When Fe₂In₂O₇ (space group Fd3̄m, No. 227) is calculated with r²SCAN, the volume per atom is 10.2 Å3/atom.
When KPb₅AlO₁₂ (space group C2/m, No. 12) is calculated with r²SCAN, the volume per atom is 15.2 Å3/atom.
When FeNb₂O₃ (space group P4/mmm, No. 123) is calculated with GGA-PBEsol, the volume per atom is 11.5 Å3/atom.
When Sc₆Nb₁₂C₁₇ (space group P3̄1m, No. 162) is calculated with r²SCAN, the volume per atom is 12.0 Å3/atom.
When KNbO3 (P4mm) is measured, the volume is 12.98 Å³/atom (diffraction). When KNbO3 (space group P4mm) is calculated with HSE06, the volume per atom is 13.0 Å3/atom.
When Sr8Co15MoO32 (space group Pm) is calculated with r2SCAN+U, the volume per atom is 12.9 Å3/atom.
We ran r²SCAN on Ta₃W₂PdSb (space group I4/mmm, No. 139) and found that its volume per atom is 18.8 Å3/atom.
When PdHf₈Sb₄Te₈ (space group R3̄m, No. 166) is calculated with r²SCAN, the volume per atom is 27.2 Å3/atom.
When K₂MgAlGe₂ (space group P4̄m2, No. 115) is calculated with GGA-PBEsol, the volume per atom is 26.2 Å3/atom.
We ran r²SCAN on Ti₂CrC₃ (space group P6₃/mmc, No. 194) and found that its volume per atom is 9.4 Å3/atom.
We ran r²SCAN on Na₄Sb₂O₅ (space group P1, No. 1) and found that its volume per atom is 15.9 Å3/atom.
We ran r²SCAN on NaBa₄Lu₃H₆O₆ (space group Cmmm, No. 65) and found that its volume per atom is 15.9 Å3/atom.
When Ba₃Y₂MoO₉ (space group P1̄, No. 2) is calculated with r²SCAN, the volume per atom is 15.4 Å3/atom.
We ran r2SCAN+rVV10 on LiZr₂Bi₃ (space group P4̄m2, No. 115) and found that its volume per atom is 24.4 Å3/atom.
When PbV₂O₇ (space group P2₁/c, No. 14) is calculated with r2SCAN+U, the volume per atom is 18.8 Å3/atom.
When CsZr₄N₅ (space group R3̄m, No. 166) is calculated with GGA-PBEsol, the volume per atom is 13.8 Å3/atom.